{"compound": "MnS", "space_group": "Cmc21", "method": "GGA-PBEsol", "unit cell dimension a [Å]": 3.815, "b-axis length [Å]": 6.419, "lattice parameter c [Å]": 6.320, "crystallographic density Dx [g/cm3]": 3.734, "average nearest-neighbor distance ⟨dNN⟩ [Å]": 2.315, "lab value": "MnS (α, cubic, Fm-3m): density 4 g/cm³ (298 K)"}
{"compound": "monoclinic Hg3 Mg1 Se4", "space_group": "Pc, monoclinic", "method": "r²SCAN", "crystallographic density Dx [g/cm3]": 6.799, "average nearest-neighbor distance ⟨dNN⟩ [Å]": 2.628, "unit cell dimension a [Å]": 7.500, "b-axis length [Å]": 8.660, "lattice parameter c [Å]": 7.518, "β angle of the conventional unit cell [degrees]": 109.6}
{"compound": "stannite Cu2CdSiTe4", "system": "(110) biaxial strain, ε∥ = +2.4%, ε⊥ = 0", "method": "HSE06", "calculated electronic band gap [eV]": 1.10}
{"compound": "rosiaite (PbSb2O6)", "system": "(0001)-plane biaxial strain: -1.5%", "method": "r²SCAN", "volume per atom [A^3/atom]": 14.5, "lab value": "unstrained PbSb2O6 (P-31m): volume 14.49 Å³/atom (diffraction)"}
{"compound": "triclinic C18H10Cl2", "space_group": "P-1, triclinic", "system": "at 4 GPa", "method": "rVV10", "volume per atom [A^3/atom]": 8.8, "lab value": "C18H10Cl2 (P-1) at ambient pressure: volume 10.80 Å³/atom (293 K, diffraction)"}
{"compound": "ilmenite NiTiO3", "space_group": "R-3, rhombohedral", "system": "at 4 GPa", "method": "GGA-PBEsol", "net magnetic moment μ [μB per atom]": 0.40, "lab value": "NiTiO3 (R-3) at ambient pressure: saturation moment per atom 0.446 μB (in a saturating field, 1.5 K, pulsed-field magnetisation)"}
{"compound": "tetragonal La1 N4 Rb2 Re1", "space_group": "I-4, tetragonal", "method": "GGA-PBEsol", "formation energy [eV/atom]": -0.63}
{"compound": "monoclinic Ge1 Pb5 Y4", "space_group": "C2/m, monoclinic", "method": "GGA-PBEsol", "calculated electronic band gap [eV]": 0.00}
{"compound": "hexagonal Al3 Pd1 Rh2 Zr3", "space_group": "P-62m, hexagonal", "method": "GGA-PBEsol", "density of states within about 0.2 eV of the Fermi energy [states/eV per atom]": 0.495}
{"compound": "pyrochlore PbSnO3", "system": "at 6 GPa", "method": "r²SCAN+SOC", "volume per atom [A^3/atom]": 14.4, "lab value": "PbSnO3 (Fd-3m) at ambient pressure: volume 15.39 Å³/atom (diffraction)"}
{"compound": "monoclinic Ga2 Sc1 Se6 Y3", "space_group": "Cm, monoclinic", "system": "(100)-plane biaxial strain: +1.6%", "method": "GGA-PBEsol", "density of states within about 0.4 eV of the Fermi energy [states/eV per atom]": 0.480, "energy difference ΔE with respect to the unstrained lattice [meV per atom]": 3.658, "average in-plane normal stress (+ tensile, − compressive) [GPa]": 1.526}
{"compound": "orthorhombic Ag1 Cu2 Pt1", "space_group": "Pmm2, orthorhombic", "method": "EAM (force field)", "isotropic shear modulus μ (Hill approximation) [GPa]": 39.02, "Hill-averaged Young's modulus [GPa]": 107.4, "ν_VRH": 0.376, "longitudinal sound velocity vl (polycrystalline) [km/s]": 3.909, "transverse elastic wave velocity in the polycrystal [km/s]": 1.744, "Debye temperature ΘD from the average sound velocity [K]": 243.6}
{"compound": "rhombohedral Br6 Li2 Pd1", "space_group": "R-3, rhombohedral", "method": "HSE06+D3(BJ)", "calculated electronic band gap [eV]": 1.91}
{"compound": "cubic Hf1 Si1", "space_group": "F-43m, cubic", "method": "RPA@r²SCAN", "total energy with respect to the Pnma structure [meV per atom]": 1338}
{"compound": "monoclinic O16 Se1 Sr2 Te1 V4", "space_group": "C2/m, monoclinic", "system": "uniaxially strained by +1.5% along [100]", "method": "r²SCAN", "energy difference ΔE with respect to the unstrained lattice [meV per atom]": 0.384, "uniaxial stress (tension positive) [GPa]": 0.861}
{"compound": "tetragonal C1 O2", "space_group": "P4_2/mnm, tetragonal", "method": "SevenNet-l3i5+D3(BJ) (machine-learned potential)", "volume per atom [A^3/atom]": 14.3, "lab value": "C1 O2 (Pa-3): volume 14.82 Å³/atom (150 K, diffraction)"}